Simulation summary

Within r²SCAN+rVV10, Ba2(IO3)(OH)3 in P31m is found to have a ΔH_f of -1.69 eV per atom.

Within r²SCAN+rVV10, Tl2Ag2ThTe4 in C2/m is found to have a ΔH_f of -0.68 eV per atom.

LiBr·H2O in Pmma was studied in r²SCAN+rVV10, where its ΔH_f equals -1.37 eV per atom. In the lab, LiH2BrO (Cmcm) shows a formation enthalpy of -662.4 kJ/mol, or -1.373 eV/atom (powder, 298.15 K, National Bureau of Standards evaluation of thermochemical measurements).

Sr3ZnSi2O8 in C2/c was studied in r2SCAN, where its ΔH_f equals -3.03 eV per atom.

NbICl4 in C2/c was studied in r²SCAN+rVV10, where its ΔH_f equals -1.30 eV per atom.

LaC8 in Fmmm was studied in r2SCAN, where its ΔH_f equals -0.08 eV per atom.

SrMgSi in Pnma was studied in r2SCAN, where its ΔH_f equals -0.47 eV per atom.

KBO2 in R-3m was studied in HSE06, where its ΔH_f equals -2.20 eV per atom. Measurements on KBO2 (R-3c) find a formation enthalpy of -981.6 kJ/mol (298.15 K).

Cu2Al in P-62m was studied in r2SCAN, where its ΔH_f equals -0.16 eV per atom. When Cu2Al (phase not stated) is measured, the formation enthalpy is -16.5 kcal/mol (298 K).

La2PtGeI2 in P3m1 was studied in r²SCAN+D4, where its ΔH_f equals -1.55 eV per atom.

Ca3IrPt2Sn3 in P-62m was studied in r2SCAN, where its ΔH_f equals -0.88 eV per atom.

Within r2SCAN, Ba2Pd in P-3m1 is found to have a ΔH_f of -0.45 eV per atom.

Tc5ZnGa3Si6 in Cm was studied in r2SCAN, where its ΔH_f equals -0.48 eV per atom.

ordered GeI0.5Cl1.5 in Cm was studied in r2SCAN, where its ΔH_f equals -0.74 eV per atom.

AlOBr in Pca2_1 was studied in r²SCAN+rVV10, where its ΔH_f equals -2.40 eV per atom.

CaSn2 in Cmcm was studied in r2SCAN, where its ΔH_f equals -0.43 eV per atom.

RbCo2P2 in I4/mmm was studied in r²SCAN+rVV10, where its ΔH_f equals -0.57 eV per atom.

BaMgS2 in Cmc21 was studied in r²SCAN+rVV10, where its ΔH_f equals -2.05 eV per atom.

Ti2CO in R-3m was studied in r²SCAN+rVV10, where its ΔH_f equals -2.00 eV per atom.

Li4FeN2 in Immm was studied in r2SCAN, where its ΔH_f equals -0.35 eV per atom.

LiVN2 in I-42d was studied in r2SCAN, where its ΔH_f equals -1.00 eV per atom.

sodalite (Na4Al3Si3O12Cl) was studied in r2SCAN, where its ΔH_f equals -2.92 eV per atom. In experiments on Na4Al3Si3O12Cl (P-43n), the formation enthalpy is -13458 kJ/mol for Na8Al6Si6O24Cl2 (sodalite, 298.15 K).

BaAg2S2 in R-3m was studied in r²SCAN+rVV10, where its ΔH_f equals -0.94 eV per atom.

Within r2SCAN, BaTaO2N in P4mm is found to have a ΔH_f of -2.61 eV per atom.

LiAlBr4 in Cmcm was studied in LDA, where its ΔH_f equals -1.25 eV per atom.

Ba4OI3Cl3 in P6_3mc was studied in r²SCAN+rVV10, where its ΔH_f equals -2.66 eV per atom.

Wadsley–Roth Nb9O21(PO4) in I-4 was studied in r2SCAN, where its ΔH_f equals -2.86 eV per atom.

Within r2SCAN, ScSiH in Cmcm is found to have a ΔH_f of -0.64 eV per atom.

Rb3Sn2O3Br in P-3m1 was studied in r²SCAN+rVV10, where its ΔH_f equals -1.69 eV per atom.

Ba2CaLaBi3 in P2_13 was studied in r2SCAN, where its ΔH_f equals -1.17 eV per atom.

Ti5AlC3H in P3m1 was studied in r²SCAN+rVV10, where its ΔH_f equals -0.85 eV per atom.

Mg2ZnTeO6 in P1 was studied in PBE0, where its ΔH_f equals -1.91 eV per atom.